Computed values

CoNiGeSi (Pmc21) | DFT-LDA | volume: 12.0 Å³/atom
K$_2$CdSe$_2$O$_6$ (R$\bar{3}$m, no. 166), under biaxial strain of -1% in the (0001) plane | PET-OMat-S (machine-learned potential) | volume: 16.9 Å³/atom [measured: unstrained K2CdSe2O6 (R-3m): volume = 16.14 Å³/atom (298 K, diffraction)]
Hf$_2$Zr$_2$NbC$_3$N$_2$ (Imm2, no. 44) | DFT (PBEsol) | volume: 11.8 Å³/atom
Hf$_2$ZrSnS$_8$ (I$\bar{4}$2m, no. 121) | MACE-MPA-0+D3(BJ) (machine-learned potential) | volume: 20.2 Å³/atom
ZrV$_6$Ge$_4$Si$_2$ (P6/mmm, no. 191) | DFT (PBE) | volume: 14.9 Å³/atom
PbCl2 (P-3m1) | DFT-LDA | volume: 28.5 Å³/atom [measured: PbCl2 (Pnma): volume = 25.91 Å³/atom (diffraction)]
HgCd$_3$S$_2$Se$_2$ (P3m1, no. 156), under biaxial strain of +2% in the (0001) plane | r2SCAN meta-GGA | volume: 27.9 Å³/atom
In$_3$GaAs$_4$ (R3m, no. 160) | r2SCAN meta-GGA | volume: 27.1 Å³/atom
GeBiGaTe$_4$ (I$\bar{4}$m2, no. 119) | PET-MAD-S 1.6 (machine-learned potential) | volume: 30.4 Å³/atom
In4P2AsSb (Pm), +0.75% uniaxial strain along [001] | DFT (PBEsol) | volume: 28.4 Å³/atom
In$_8$Te$_2$Se$_3$S$_3$ (P3m1, no. 156), -1.6% [1$\bar{1}$00] uniaxial strain | PET-MAD-S 1.6+D3(BJ) (machine-learned potential) | volume: 29.4 Å³/atom
Y$_2$GeO$_5$ (C2/c, no. 15), under biaxial strain of -1.6% in the (001) plane | PET-OMAD-S (machine-learned potential) | volume: 13.6 Å³/atom [measured: unstrained Y2GeO5 (C2/c): volume = 14.09 Å³/atom (300 K, diffraction)]
MgZnO$_2$ (P3m1, no. 156), under biaxial strain of +2% in the (0001) plane | DFT (PBE) | volume: 12.5 Å³/atom
Ge$_3$Si (P3m1, no. 156), under biaxial strain of -3% in the (0001) plane | PW91 | volume: 21.8 Å³/atom
PdNi$_2$GeSi$_2$ (P4mm, no. 99), P = 4 GPa | DFT (PBEsol) | volume: 12.4 Å³/atom
TeI$_2$ (P4$_2$/mnm, no. 136), P = 2 GPa | r2SCAN+D3(BJ) | volume: 42.3 Å³/atom
Co$_2$PF (R$\bar{3}$m, no. 166), P = 2 GPa | DFT-LDA | volume: 9.7 Å³/atom
RuSe2 (Pnnm) | PBE+D3(BJ) | volume: 18.1 Å³/atom [measured: RuSe2 (Pa-3): volume = 17.41 Å³/atom (diffraction)]
Zn$_2$SSe (P$\bar{4}$m2, no. 115), under biaxial strain of +1.5% in the (100) plane | Stillinger-Weber (force field) | volume: 21.8 Å³/atom
Rb$_2$AgSbO$_4$ (P2$_1$/m, no. 11) | DFT (PBEsol) | volume: 20.6 Å³/atom
GaAlNAs (R3m, no. 160), -0.5% [0001] uniaxial strain | DFT (PBE) | volume: 16.5 Å³/atom
CuScSiO4 (I212121), at 3 GPa | DFT (PBEsol) | volume: 11.1 Å³/atom
LaYSc$_2$O$_6$ (Cm, no. 8) | DFT (PBEsol) | volume: 13.0 Å³/atom
ScGa$_2$AlO$_6$ (R3, no. 146) | CHGNet 0.3.0 (machine-learned potential) | volume: 10.1 Å³/atom
cubic CsPbF$_3$, under biaxial strain of -2% in the (001) plane | DFT-LDA | volume: 20.3 Å³/atom [measured: unstrained CsPbF3 (Pm-3m): volume = 22.12 Å³/atom (diffraction)]
TiNbRu$_2$ (Fm$\bar{3}$m, no. 225), P = 5 GPa | r2SCAN meta-GGA | volume: 14.8 Å³/atom
NiO (P4$_2$/mmc, no. 131) | DFT (PBEsol) | volume: 9.6 Å³/atom [measured: NiO (Fm-3m): volume = 9.11 Å³/atom (diffraction)]
B$_2$NAs (P$\bar{6}$m2, no. 187) | vdW-DF2 | volume: 15.0 Å³/atom
Sc$_2$InN$_3$ (P$\bar{3}$m1, no. 164) | DFT (PBEsol) | volume: 11.6 Å³/atom
Cu4AlGa3O8 (P-3m1) | DFT (PBEsol) | volume: 10.7 Å³/atom
Ti3NbCo8 (P-4m2), -2% uniaxial strain along [110] | PET-OMat-S (machine-learned potential) | volume: 12.2 Å³/atom
CdHgS2 (P-4m2) | r2SCAN meta-GGA | volume: 25.8 Å³/atom